Simulation summary

Calculations on orthorhombic ScPd5Ge2 in Immm (on the lattice of YPd5Ge2) with DFT-PBEsol yield a computed band gap of 0.00 eV.

With DFT-PBEsol, we obtain for Hf3Pd4Si4 in Immm (on the lattice of Nb3Pd4Si4) a bulk modulus of 222 GPa.

Calculations on orthorhombic Ru2PtAgAl6 in Amm2 with DFT-PBEsol yield a volume of 14.2 Å³ per atom.

Calculations on hexagonal K6AsBi in P-6m2 (-1% biaxial strain in the (10-10) plane) with SevenNet-l3i5 (machine-learned potential) yield a volume of 42.4 Å³ per atom.

Calculations on full-Heusler FeCo2Ga (at 4.5 GPa) with BEEF-vdW yield a net moment of 1.25 μB per atom. Measurements on FeCo2Ga (Fm-3m) at ambient pressure find a saturation moment per atom of 1.29 μB (at 4.2 or 5 K).

Calculations on C5H13O3P in P21/c with r2SCAN+D3(BJ) yield a lattice constant a of 6.839 Å, a lattice constant b of 10.28 Å, a lattice constant c of 11.57 Å, a density of 1.314 g/cm³, a mean distance to the nearest neighbour of 1.136 Å and a β of the conventional cell of 109.0 °. In experiments on it, a = 6.862 Å (single crystal, 100 K, single-crystal diffraction, on the paper's own axes).

Calculations on rhombohedral CdMnSe2 in R3m with DFT (LDA) (remark: not the ground state) yield a net moment of 1.25 μB per atom.

With SevenNet-l3i5 (machine-learned potential), we obtain for tetragonal Zr5Ru4Co in P4/mmm an elastic constant C44 of 25.08 GPa, a Poisson's ratio (Hill average) of 0.414, a longitudinal speed of sound in a polycrystal of 4.969 km/s, a transverse speed of sound in a polycrystal of 1.907 km/s and an elastic Debye temperature of 248.5 K.

With DFT (LDA), we obtain for orthorhombic SnGe2SiO8 in Cmmm (+1.6% uniaxial strain along [010], other dimensions held) a hole mass (harmonic mean over directions) of 1.405 m_e.

With PET-OMat-S (machine-learned potential), we obtain for trigonal Fe5Ge in P-3m1 an elastic constant C44 of 57.04 GPa, a Poisson's ratio (Hill average) of 0.298, a longitudinal speed of sound in a polycrystal of 5.206 km/s, a transverse speed of sound in a polycrystal of 2.794 km/s and an elastic Debye temperature of 409.3 K.

With GFN1-xTB (tight binding), we obtain for AlB4N5 in I-4 (+3% uniaxial strain along [001], other dimensions held) a mean electron mass of 1.68 electron masses.

With DFT (r2SCAN), we obtain for tetragonal Tm2PdPtBi2 in P-4m2 (remark: doubtful: the average over energy may be far from the value at the Fermi level itself, and can even change the other way) a density of states within about 0.2 eV of the Fermi level of 1.120 states/eV per atom.

With DFT-PBEsol, we obtain for Sr2GePtO6 in Fm-3m an energy of formation of -1.86 eV per atom.

Calculations on monoclinic CuZnAlSe3 in Cm with DFT (r2SCAN) yield a mean distance from the Al site to its 4 nearest neighbours of 2.429 Å.

With DFT-PBEsol, we obtain for tetragonal SrPbCr2O8 in I-4m2 (remark: doubtful: two programs disagree under PBEsol) a lowest optical phonon at the zone centre (negative if imaginary) of 47.28 cm⁻¹.

With PET-OMat-S (machine-learned potential), we obtain for trigonal Ru5Co7 in P3m1 an elastic constant C44 of 101.4 GPa, a Poisson's ratio (Hill average) of 0.270, a longitudinal speed of sound in a polycrystal of 6.002 km/s, a transverse speed of sound in a polycrystal of 3.369 km/s and an elastic Debye temperature of 484.6 K.

Calculations on hexagonal Nb3Ni2 in P6_3/mmc with r2SCAN+rVV10 yield a volume of 16.3 Å³ per atom.

Calculations on orthorhombic RbTe in Pbam (+2.4% uniaxial strain along [100]) with MACE-MPA-0 (machine-learned potential) yield a volume of 43.6 Å³ per atom.

With GFN1-xTB (tight binding), we obtain for hexagonal TiMoS4 in P-6m2 (+2% biaxial strain in the (0001) plane) (remark: doubtful: it relaxed to a cell whose proportions differ from the given one's by over 8%) a volume of 18.2 Å³ per atom.

With DFT (r2SCAN), we obtain for Ir5GaAl4 in P4/mmm (+3% shear strain between [110] and [001]) a mean distance to the nearest neighbour of 2.561 Å, a shortest distance from Ir to its first shell of neighbours of 2.560 Å and a longest distance from Ir to its first shell of neighbours of 2.664 Å.

Calculations on tetragonal CrFe2Rh in I4/mmm with DFT (r2SCAN) (remark: doubtful) yield an elastic constant C12 of 148.9 GPa, an elastic constant C13 of 127.7 GPa, an elastic constant C33 of 237.7 GPa, an elastic constant C44 of 107.4 GPa, a largest spin moment on one atom of 3.255 μB and a Poisson's ratio (Hill average) of 0.301.

Calculations on hexagonal SrSi4O9 in P-6c2 with SevenNet-l3i5 (machine-learned potential) yield a shear modulus (Hill average) of 70.27 GPa, a Young's modulus (Hill average) of 179.5 GPa, an elastic constant C11 of 211.0 GPa, an elastic constant C12 of 69.86 GPa, an elastic constant C13 of 91.39 GPa and an elastic constant C33 of 304.8 GPa.

With hybrid DFT (HSE06), we obtain for tetragonal CuAl3As2Se2 in P-4m2 a computed smallest direct gap of 2.080 eV and a hole mass (harmonic mean over directions) of 0.407 m_e.

With DFT (r2SCAN), we obtain for tetragonal SnZn4Se5 in I4/mmm (at 15 GPa) a volume of 17.6 Å³ per atom.

With DFT (r2SCAN), we obtain for ZrSi2-type HfGe2 (+1.5% uniaxial strain along [100]) a density of states within about 0.2 eV of the Fermi level of 0.274 states/eV per atom, an energy relative to the unstrained cell of 1.902 meV/atom and a uniaxial stress, positive in tension of 2.411 GPa.

Calculations on Ti3GaC in Pm-3m (+3% biaxial strain in the (001) plane) with r2SCAN-L yield a volume of 15.0 Å³ per atom.

With RS-DDH, we obtain for monoclinic C26H16Se2 in P2/c a computed smallest direct gap of 3.997 eV.

With DFT-PBEsol, we obtain for tetragonal Sc4ZrTaCo6 in I4/mmm a transverse speed of sound in a polycrystal of 2.804 km/s and an elastic Debye temperature of 380.6 K.

With DFT (LDA), we obtain for high-temperature hexagonal BaAl2O4 (+2.4% biaxial strain in the (0001) plane) a computed smallest direct gap of 3.777 eV. As measured, unstrained BaAl2O4 (P63) has a band gap of 5.8 eV (approximate).

Calculations on trigonal HfZrSi2C4 in P3m1 (+4.5% biaxial strain in the (0001) plane) with MS2 yield an onset of strong absorption (10 per μm) of 1.377 eV, a reflectance at 589 nm of 26.68 %, a refractive index at 589 nm of 2.922, an extinction coefficient at 589 nm of 0.747, a refractive index at 193 nm of 2.179 and an extinction coefficient at 193 nm of 2.328.

Calculations on tetragonal MgCd2Hg2Te5 in I-4m2 with DFT-PBEsol yield a volume of 34.3 Å³ per atom.

With DFT-PBEsol, we obtain for La3In4Ge2 in C2/m (-3% biaxial strain in the (001) plane) a volume of 25.2 Å³ per atom.